* TiSi2O6 (space group C2): SevenNet-l3i5+D3(BJ) (machine-learned potential) volume per atom 14.3 Å³/atom
* LaCrTeO6 (space group P-31c), ε_[11-20] = +0.75%, uniaxial: MACE-MPA-0 (machine-learned potential) volume per atom 13.7 Å³/atom
* NaBaHfBiO6 (space group F-43m): DFT-PBE volume per atom 14.7 Å³/atom
* CoIrNi2Si4 (space group Pm): DFT-PBEsol volume per atom 12.4 Å³/atom
* ZrSi3C2Ge2 (space group P3m1), at 6 GPa: rev-vdW-DF2 volume per atom 14.5 Å³/atom
* wurtzite MgTe (space group P63mc): MACE-MPA-0 (machine-learned potential) volume per atom 34.5 Å³/atom; vs measured: volume = 33.00 Å³/atom (diffraction)
* KHgCl3 (space group Pm-3m): SevenNet-l3i5 (machine-learned potential) volume per atom 30.5 Å³/atom
* spinel MgV2O4 (space group Fd-3m): CHGNet 0.3.0 (machine-learned potential) (remark: not the ground state) volume per atom 11.3 Å³/atom; vs measured: volume = 10.66 Å³/atom (diffraction)
* ordered MoSe0.75Te1.25 (space group Pm): rev-vdW-DF2 volume per atom 23.5 Å³/atom
* KLaRuO4 (space group I4mm), +4.5% (001) biaxial strain: DFT-PBE volume per atom 14.8 Å³/atom
* Ni6PbSb (space group P4/mmm): MACE-MPA-0 (machine-learned potential) volume per atom 13.3 Å³/atom
* AlH3 (space group R-3c), -1.6% biaxial strain in the (0001) plane: DFT-PBEsol volume per atom 7.8 Å³/atom; vs measured: unstrained AlH3 (Pnnm): volume = 9.52 Å³/atom (293 K, diffraction)
* tetragonal perovskite BaTiO3: RPBE volume per atom 14.0 Å³/atom; vs measured: volume = 12.85 Å³/atom (diffraction)
* HfSn3S8 (space group R-3m): DFT-PBE volume per atom 24.3 Å³/atom
* KScHf2O6 (space group Amm2), at 10 GPa: DFT-PBE volume per atom 13.1 Å³/atom
* Mn2FeNi3 (space group Pmmm), ε_[100] = -1%, uniaxial: DFT-PBEsol volume per atom 10.5 Å³/atom
* In7P6As (space group R3m), -0.8% (0001) biaxial strain: PET-OMat-S (machine-learned potential) volume per atom 26.6 Å³/atom
* ordered PbS0.25Se0.75 (space group P-6m2): DFT-PBEsol volume per atom 34.1 Å³/atom
* matlockite (PbFCl) (space group P4/nmm): DFT-PBE volume per atom 20.8 Å³/atom; vs measured: volume = 20.40 Å³/atom (diffraction)
* VWO5 (space group Pmn21), +2.4% (001) biaxial strain: MACE-MPA-0 (machine-learned potential) volume per atom 14.0 Å³/atom
* lautite (CuAsS) (space group Pnma): PET-OMAD-S (machine-learned potential) volume per atom 18.9 Å³/atom; vs measured: volume = 19.35 Å³/atom (298 K, diffraction)
* Si2SeCTe5 (space group P3m1): rev-vdW-DF2 volume per atom 24.6 Å³/atom
* InGa3Al2N6 (space group P3m1): PET-OMAD-S (machine-learned potential) volume per atom 11.7 Å³/atom
* SnSi2 (space group Imm2): DFT (LDA) volume per atom 23.8 Å³/atom